First-principles data

TlCl (space group P63/mmc) by DFT-r2SCAN → volume 32.9 Å³/atom [experiment: TlCl (Pm-3m): volume = 29.68 Å³/atom (diffraction)]
rhombohedral Co3 La2 Te1 (space group No. 166) by DFT-r2SCAN → magnetic moment 0.00 μB/atom
monoclinic Co1 Mg5 O6 (space group No. 12), double counting: following, kelvin: 600 by PBEsol+DMFT at 600 K → magnetic ions' share of the states at the poorer edge of the gap by DMFT, taken as 0 if there is no gap or a wide band sets it 74 %, mean lasting moment of the Co atoms by DMFT 2.9 μB
trigonal Bi4 Cu2 Mn3 Sr1 (space group No. 164) by DFT-r2SCAN → volume 24.3 Å³/atom